First-principles data

We ran PBE+D3(BJ) on a Br-on-Se substitution (BrSe) (site 1 of 4) in TaNbS2Se2 [P3m1] (with 8.33% bromine) (remark: doubtful) and found that its density of states within about 0.4 eV of the Fermi energy is 0.650 states/eV per atom.
When a Fe-on-Pd substitution (FePd) in PdCoSi4 [P4/mmm] (on 1 of 4 sublattice sites) is calculated with DFT-PBE, the density of states within about 0.4 eV of the Fermi energy is 0.304 states/eV per atom.
We ran r2SCAN+rVV10 on Si2CGe [P3m1] and found that its density of states within about 0.4 eV of the Fermi energy is 0.121 states/eV per atom.
When Hf2TiN3 [I4/mmm] is calculated with DFT-PBE, the density of states within about 0.4 eV of the Fermi energy is 0.354 states/eV per atom.
When TiGeSi [C2/c] is calculated with DFT (r2SCAN), the density of states within about 0.4 eV of the Fermi energy is 0.338 states/eV per atom.
When a neutral Ta vacancy in TiTaSi4 [F222] (36-atom cell) is calculated with DFT (r2SCAN), the density of states within about 0.4 eV of the Fermi energy is 0.315 states/eV per atom.
We ran LAK on fcc iridium and found that its density of states within about 0.4 eV of the Fermi energy is 0.935 states/eV per atom.
When a Cu-on-Co substitution (CuCo) in Fe2CoPd [P4/mmm] (with 25% copper) is calculated with DFT-PBEsol, the density of states within about 0.4 eV of the Fermi energy is 0.843 states/eV per atom, the spin polarization near the Fermi level is -60.01 %, the net spin magnetisation per cell is 28.91 Bohr magnetons and the largest local spin magnetic moment μ_spin is 2.828 Bohr magnetons.
We ran DFT-PBE on niobium gallium carbide [P6_3/mmc] and found that its density of states within about 0.4 eV of the Fermi energy is 0.385 states/eV per atom.
When a neutral H interstitial in Ti2PtAu [P4/mmm] (32-atom cell) is calculated with DFT (LDA), the density of states within about 0.4 eV of the Fermi energy is 1.063 states/eV per atom.
When a neutral C antisite on the N site (CN) (site 5 of 5) in Zr8C3N5 [P1] (32-atom supercell) is calculated with DFT (r2SCAN), the density of states within about 0.4 eV of the Fermi energy is 0.247 states/eV per atom.
When TiRh3 [Pm-3m] is calculated with LAK, the density of states within about 0.4 eV of the Fermi energy is 0.757 states/eV per atom.
We ran MS2 on HfTa2C3 [P-3m1] and found that its density of states within about 0.4 eV of the Fermi energy is 0.255 states/eV per atom.
We ran WC on a Pd-on-Ir substitution (PdIr) in Ta2NbIr [Fm-3m] (with 25% palladium) and found that its density of states within about 0.4 eV of the Fermi energy is 0.664 states/eV per atom.
When a sheet of Sn4Se3STe4 is calculated with PBE+D3(BJ), the density of states within about 0.4 eV of the Fermi energy is 0.298 states/eV per atom and the mixing enthalpy ΔH_mix with respect to SnSeTe and SnSTe in the same 2D structure is 1.343 meV/atom.
When N substituting for C in Sn2CGe [Pmn21] (1 in 8) is calculated with DFT-PBEsol, the density of states within about 0.4 eV of the Fermi energy is 0.153 states/eV per atom.
When VMoC [I-4m2] is calculated with DFT-PBEsol, the density of states within about 0.4 eV of the Fermi energy is 0.726 states/eV per atom.
When TiW2TaSi4 [Pmm2] is calculated with WC, the density of states within about 0.4 eV of the Fermi energy is 0.478 states/eV per atom.
We ran DFT (LDA) on a Bi-on-Sn substitution (BiSn) in ordered Sn0.125Si0.375Ge0.5 [P3m1] (on 1 of 4 sublattice sites) and found that its density of states within about 0.4 eV of the Fermi energy is 0.129 states/eV per atom.
When a neutral vacant Cu site (VCu) in Pt2CuAl [P4/mmm] (32-atom supercell) is calculated with DFT (r2SCAN), the density of states within about 0.4 eV of the Fermi energy is 0.261 states/eV per atom.
When a W-on-Sc substitution (WSc) (site 3 of 3) in Sc6InAlC2 [P4/mmm] (on 1 of 18 sublattice sites) is calculated with DFT-PBEsol (remark: doubtful: the average over energy may be far from the value at the Fermi level itself, and can even change the other way), the density of states within about 0.4 eV of the Fermi energy is 0.371 states/eV per atom.
We ran DFT-PBEsol on a neutral Ga interstitial in Pt2Ga3 [P-3m1] (30-atom cell) and found that its density of states within about 0.4 eV of the Fermi energy is 0.239 states/eV per atom.
When ordered Sn0.25Si0.75 [Cm] is calculated with DFT-PBEsol, the density of states within about 0.4 eV of the Fermi energy is 0.068 states/eV per atom.
We ran SCAN on PdCrO2 [R-3m] (remark: not the ground state) and found that its density of states within about 0.4 eV of the Fermi energy is 0.167 states/eV per atom, its spin polarization near the Fermi level is -8.26 % and its largest local spin magnetic moment μ_spin is 2.834 Bohr magnetons. Experiment gives PdCrO2 (R-3m) an ordered moment of 2.2 μB (delafossite, single crystal, for Cr, 2 K, single-crystal neutron diffraction).
When a Ta-on-Nb substitution (TaNb) in NbWSe4 [P-6m2] (on 1 of 4 sublattice sites) is calculated with rev-vdW-DF2, the density of states within about 0.4 eV of the Fermi energy is 0.392 states/eV per atom.
We ran PBE+rVV10L on ordered GaAs0.2Sb0.8 [R3m] (remark: doubtful) and found that its density of states within about 0.4 eV of the Fermi energy is 0.044 states/eV per atom.
We ran DFT (LDA) on Sr substituting for La in LaY3Se4 [Pm-3m] (1 in 4) and found that its density of states within about 0.4 eV of the Fermi energy is 0.501 states/eV per atom.
We ran rSCAN on In2GaTe3 [P-3m1] and found that its density of states within about 0.4 eV of the Fermi energy is 0.415 states/eV per atom.
When a neutral Si antisite on the Co site (SiCo) in CaF2-type cobalt disilicide (24-atom supercell) is calculated with revPBE, the density of states within about 0.4 eV of the Fermi energy is 0.238 states/eV per atom.
When Zr2VRe3 [P63/mmc] is calculated with TPSS, the density of states within about 0.4 eV of the Fermi energy is 0.819 states/eV per atom.
When TiTa3C3 [R3m] is calculated with DFT (LDA), the density of states within about 0.4 eV of the Fermi energy is 0.423 states/eV per atom.
When Ta2Mo2SSe7 [P3m1] is calculated with DFT (r2SCAN), the density of states within about 0.4 eV of the Fermi energy is 0.342 states/eV per atom.